When ThPtGe in P63/mmc is calculated with r2SCAN, the magnetic moment is 0.0 Bohr magnetons per atom.
When LuTlCl6 in R-3, rhombohedral is calculated with r2SCAN, the magnetic moment is 0.0 Bohr magnetons per atom.
We ran r2SCAN on Ca2Ge3O8 in C2/m and found that its calculated minimum direct energy gap is 4.23 eV.
We ran r2SCAN on ordered Ba0.5Sr0.25Ca0.25UPt2 in Cmm2, orthorhombic and found that its enthalpy of formation is -0.9 eV atom⁻¹.
When KHf12B16Bi7 in P3m1 is calculated with r²SCAN+rVV10 (remark: the magnetic order is undecided), the largest atomic magnetic moment is 0.08 Bohr magnetons, the J_s is 0.02 T and the magnitude of the spin polarisation P at the Fermi energy is 1 %.
When Sc4CsGeS4 in R-3m, rhombohedral is calculated with r2SCAN, the specific surface energy of the easiest face in its most favourable termination is 0.34 J/m^2 and the work function of the most stable termination of the lowest-energy surface is 2.04 eV.
We ran r²SCAN+rVV10 on a (130)-oriented InAuBaS3 surface in Cmcm, orthorhombic and found that its ionisation energy is 4.7 eV.
When a (11-20)-oriented GaRh2Mg surface in P6_3/mmc, hexagonal is calculated with r2SCAN, the surface energy per unit area is 1.4 J/m^2.
When WNb5Ba4CsO20 in Pmmm, orthorhombic is calculated with r2SCAN, the crystallographic density D_x is 5.30 g/cm³, the signed distance to the hull of all other phases (positive above) is 59 meV/atom and the cohesive energy (E_coh) is 6.39 eV atom⁻¹.
When CuCeSi in P6_3/mmc, hexagonal is calculated with r2SCAN (remark: the magnetic order is undecided), the largest atomic magnetic moment is 0.93 Bohr magnetons, the J_s is 0.20 T, the magnitude of the spin polarisation P at the Fermi energy is 78 % and the energy of the lowest non-ferromagnetic order relative to the ferromagnetic state is 7 meV per magnetic atom. In the lab, it shows an ordered moment of 1.25 μB (polycrystal, for Ce, 2.5 K, neutron powder diffraction) and a saturation moment per atom of 0.4 μB (powder, 4.2 K, magnetization to 35 T extrapolated to zero field).
We ran r2SCAN on a (010)-oriented IrNiAs2Se2 surface in Pc, monoclinic and found that its surface energy per unit area is 0.6 J/m^2.
We ran r2SCAN on a (001)-oriented ordered W3Ge0.5Si0.5 surface in Pmma, orthorhombic (remark: on (001), O next to Si, H to Ge) and found that its activation barrier E_a for H2O(ads) dissociation calculated with the r2SCAN functional is 0.38 eV, its TS energy for H2O bond scission calculated with the r2SCAN meta-GGA is 0 eV and its H2O dissociated-state energy with the fragments next to each other (r2SCAN meta-GGA) is -1.24 eV.